Computed values

## Pd3P2S8 (P-3m1, trigonal)
HSE results
ΔE_f: -0.44 eV per atom

## ZrCuRbSe3 (Cmcm, orthorhombic)
r²SCAN+D3 results
ΔE_f: -1.33 eV per atom

## RbSb (P212121, orthorhombic), geometry: r2SCAN-rVV10
HISS results
computed bandgap energy: 1.27 eV
experiment: band gap 0.88 eV

## CdYCsSe3 (Cmcm, orthorhombic)
LAK results
ΔE_f: -1.57 eV per atom

## tetragonal AuCsBr3 perovskite
vdW-DF3-opt2 results
ΔE_f: -0.91 eV per atom

## marcasite-type RuAs2 (Pnnm)
r²SCAN+D4 results
ΔE_f: -0.48 eV per atom

## hausmannite (Mn3O4)
optB86b-vdW results
remark: in its own antiferromagnetic order
net magnetization: 0.00 Bohr magnetons per atom
experiment: saturation moment per atom 0.264 μB (body-centred tetragonal, 0 K)

## AlTa4C3 MAX phase
r²SCAN results
atomic volume: 12.7 Å^3/atom
experiment: volume 12.64 Å³/atom (293 K, diffraction)

## L12 FePd3 (Pm-3m)
r²SCAN results
ΔE_f: -0.15 eV per atom
experiment: formation enthalpy -63.99 kJ/mol (high-temperature direct synthesis calorimetry)

## ErSi (Cmcm, orthorhombic)
PBE+D3 results
ΔE_f: -0.89 eV per atom

## B1 RbI
HSEsol results
remark: of the electrons alone, at long wavelengths
optical index n: 1.64
linear birefringence: 0.000
experiment: refractive index 1.67 (at 488 nm)

## C54 TiSi2 (Fddd, orthorhombic)
r²SCAN+D3 results
bulk modulus B_0: 157 GPa
experiment: bulk modulus 148.9 GPa (single crystal, Hill average of Nakamura's measured elastic constants)

## NiWO4 (P2/c)
r²SCAN results
lattice constant a: 4.581 Å
unit cell dimension b: 5.665 Å
unit-cell parameter c: 4.905 Å
experiment: a = 4.599, c = 4.907 Å (monoclinic wolframite, diffraction, on the paper's own axes)

## PtMn (P4/mmm, tetragonal)
SCAN results
lattice constant a: 2.793 Å
unit-cell parameter c: 3.663 Å
experiment: a = 2.726, c = 3.712 Å (diffraction)

## PdSn2 (I41/acd)
GGA-PBE results
atomic volume: 22.5 Å^3/atom
experiment: volume 21.37 Å³/atom (diffraction)

## NaBH4 (P42/nmc, tetragonal)
vdW-DF-cx results
ΔE_f: -0.33 eV per atom
experiment: NaBH4 (cubic, Fm-3m): formation enthalpy -183.3 kJ/mol (298 K)

## Li2SiO3 (Cmc21, orthorhombic), geometry optimized with r2SCAN
DD-r²SCANH results
computed smallest valence-to-conduction band separation at the same k-point: 9.96 eV

## T′-phase CuNd2O4
revPBE results
atomic volume: 14.3 Å^3/atom
experiment: volume 13.57 Å³/atom (293 K, diffraction)

## L12 Pt3Er
vdW-DF2 results
ΔE_f: -1.11 eV per atom
experiment: formation enthalpy -370 kJ/mol (give or take 0.019, by direct synthesis calorimetry)

## NiPS3 (C2/m)
PBE0 results
atomic volume: 21.4 Å^3/atom

## MgCaSi (Pnma, orthorhombic)
r²SCAN+D4 results
longitudinal velocity of sound: 7.11 km s⁻¹
speed of sound (shear): 4.46 km s⁻¹
θ_D: 515 K

## ReK2H9 (P-62m, hexagonal)
r²SCAN+rVV10 results
ΔE_f: -0.33 eV per atom

## A-La2O3
r²SCAN+D3 results
ΔE_f: -3.73 eV per atom
experiment: formation enthalpy -3.7189 eV/atom (298 K)

## Zr3Al (Pm-3m)
optB88-vdW results
lattice constant a: 4.370 Å
experiment: a = 4.37 Å (L1_2)

## double perovskite WMgBa2O6 (Fm-3m, cubic)
r²SCAN+D4 results
lattice constant a: 8.094 Å
experiment: a = 8.112 Å (single crystal, 300 K, single-crystal X-ray diffraction)

## D019 Mg0.75Cd0.25
r²SCAN0 results
atomic volume: 21.4 Å^3/atom

## CrP4 (C2/c)
BEEF-vdW results
lattice constant a: 5.208 Å
unit cell dimension b: 10.790 Å
unit-cell parameter c: 5.773 Å
angle β between lattice vectors a and c: 110.62 deg
experiment: a = 5.191, b = 10.76, c = 5.771 Å (on the paper's own axes)

## GaZrPd2 (Fm-3m, cubic)
PET-OMat (a learned potential that was trained on PBE), at its own relaxed structure and not DFT's results
ΔE_f: -0.72 eV per atom

## HfCs2F6 (P-3m1, trigonal)
AM05 results
lattice constant a: 6.437 Å
unit-cell parameter c: 5.165 Å
experiment: a = 6.39, c = 5 Å (hexagonal, powder, X-ray diffraction card)

## IrSi3 (P63mc, hexagonal)
GGA-PBE results
ΔE_f: 0.08 eV per atom

## CuCa2O3 (Immm, orthorhombic)
GGA-PBE results
longitudinal velocity of sound: 6.79 km s⁻¹
speed of sound (shear): 3.82 km s⁻¹
θ_D: 529 K
experiment: Debye temperature 513 K (polycrystal, calorimetric, heat capacity fit)

## monoclinic MoO2
PBE0 results
m_spin(Mo): 0.54 Bohr magnetons